{"formula": "tetragonal Co₂Si₅", "sg": "P4/mmm, no. 123", "xc": "DFT-PBE", "total magnetic moment per atom [Bohr magnetons per atom]": 0.11}
{"formula": "orthorhombic Ag₂CuSn", "sg": "Pmn2₁, no. 31", "case": "-3.6% biaxial strain in the (001) plane", "xc": "DFT-PBE", "DOS within ~0.2 eV of E_F [states/eV per atom]": 0.265, "ΔE vs. the undeformed cell [meV/atom]": 12.89, "average in-plane stress (σ_xx + σ_yy)/2 (tensile > 0) [GPa]": -2.888}
{"formula": "trigonal Al₃P₂As", "sg": "P3m1, no. 156", "case": "on the lattice of Ga3P2As", "xc": "DFT-PBEsol", "remark": "without LO-TO splitting", "highest-frequency Γ mode without LO–TO splitting [1/cm]": 442}
{"formula": "orthorhombic GeSiO₄", "sg": "Cmmm, no. 65", "xc": "DFT-PBE", "hole effective mass (harmonic mean over directions) [mₑ]": 1.284}
{"formula": "rhombohedral ScB₂N₃", "sg": "R32, no. 155", "case": "on the lattice of AlB2N3", "xc": "rVV10", "⟨d_NN⟩ [angstrom]": 1.578, "mean Sc-site bond distance (CN = 3) [angstrom]": 1.939}
{"formula": "AlCu", "sg": "R-3m", "xc": "DFT-PBE", "DOS within ~0.2 eV of E_F [states/eV per atom]": 0.331}
{"formula": "rhombohedral Bi", "sg": "R-3m", "xc": "PW91", "remark": "doubtful: it includes the strain energy of another functional's geometry", "relative energy E_rel (reference: Pm-3m structure) [meV/atom]": -55.91}
{"formula": "trigonal WSiC₂", "sg": "P3m1, no. 156", "case": "P3m1 order with 25% unlike pairs", "xc": "SevenNet-l3i5 (machine-learned potential)", "E_form [eV per atom]": 0.17}
{"formula": "ice VIII (water)", "sg": "I4₁/amd, no. 141", "case": "-0.5% biaxial strain in the (001) plane", "xc": "PBE+D3(BJ)", "theoretical VBM–CBM gap [eV]": 5.40, "observed": "unstrained H2O (ice, P63/mmc): optical gap = 7.4 eV (ultraviolet absorption edge)"}
{"formula": "TaCu", "sg": "P63/mmc", "xc": "PET-OMat-S (machine-learned potential)", "lowest optical-branch frequency at the BZ center (negative for an imaginary mode) [1/cm]": 108.2}
{"formula": "Ba2ZrSnO6", "sg": "P4/mmm", "case": "+2.4% biaxial strain in the (001) plane", "xc": "DFT-PBEsol", "atomic volume [Å3/atom]": 14.8}
{"formula": "cubic BaZrO3", "sg": "Pm-3m", "case": "-0.8% uniaxial strain along [111]", "xc": "DFT (LDA)", "theoretical lowest direct bandgap [eV]": 3.233, "observed": "unstrained BaZrO3 (cubic perovskite, Pm-3m): smallest direct gap = 4.86 eV (UV-visible transmittance)"}
{"formula": "monoclinic TaWMoP₃", "sg": "Cm, no. 8", "xc": "WC", "DOS within ~0.2 eV of E_F [states/eV per atom]": 0.499}
{"formula": "orthorhombic InBAsSb", "sg": "Pmm2, no. 25", "xc": "DFT-PBE", "crystallographic density D_x [g/cm^3]": 5.756, "⟨d_NN⟩ [angstrom]": 2.441, "length of lattice vector a [angstrom]": 3.379, "length of lattice vector b [angstrom]": 3.587, "unit-cell edge length c [angstrom]": 15.35, "mean B-site bond distance (CN = 4) [angstrom]": 2.139}
{"formula": "Rb2V2O3F2", "sg": "C2/m", "xc": "DFT-r2SCAN", "total magnetic moment per atom [Bohr magnetons per atom]": 0.00}
{"formula": "Pb2Hg2S3Se", "sg": "P3m1", "case": "at 3 GPa", "xc": "DFT-PBE", "CBM effective mass [mₑ]": 0.15}
{"formula": "orthorhombic TaVO₅", "sg": "Cmmm, no. 65", "xc": "DFT-r2SCAN", "crystallographic density D_x [g/cm^3]": 4.329, "⟨d_NN⟩ [angstrom]": 1.827, "length of lattice vector a [angstrom]": 7.278, "length of lattice vector b [angstrom]": 9.161, "unit-cell edge length c [angstrom]": 7.177, "mean V-site bond distance (CN = 5) [angstrom]": 1.827}
{"formula": "Be3ZnO4", "sg": "Amm2", "case": "+2.25% uniaxial strain along [010]", "xc": "DFT-r2SCAN", "theoretical VBM–CBM gap [eV]": 4.05}
{"formula": "In5As4Sb", "sg": "I-4m2", "case": "+2.25% shear strain between [100] and [001]", "xc": "DFT-PBEsol", "ΔE vs. the undeformed cell [meV/atom]": 1.476, "stress in shear [GPa]": 0.719}
{"formula": "monoclinic PtCu₅Sn₆", "sg": "C2/m, no. 12", "case": "+3% biaxial strain in the (001) plane", "xc": "DFT-PBEsol", "atomic volume [Å3/atom]": 19.2}
{"formula": "monoclinic NaY₂ScS₄", "sg": "C2/m, no. 12", "case": "-1.5% uniaxial strain along [010]", "xc": "PET-MAD-S 1.6 (machine-learned potential)", "ΔE vs. the undeformed cell [meV/atom]": 1.276, "uniaxial stress (+ tensile, − compressive) [GPa]": -1.371}
{"formula": "orthorhombic Pt₂GeSi", "sg": "Pmc2₁, no. 26", "case": "on the lattice of Ni2GeSi", "xc": "DFT-PBE", "⟨d_NN⟩ [angstrom]": 2.361, "mean Pt-site bond distance (CN = 10) [angstrom]": 2.545}
{"formula": "alpha-tungsten trioxide", "sg": "P4/nmm, no. 129", "xc": "rev-vdW-DF2", "remark": "without LO-TO splitting", "highest-frequency Γ mode without LO–TO splitting [1/cm]": 1049}
{"formula": "rhombohedral MgCr₄Se₈", "sg": "R3m, no. 160", "xc": "DFT (LDA)", "remark": "doubtful: it includes the strain energy of another functional's geometry", "E_form [eV per atom]": -0.43}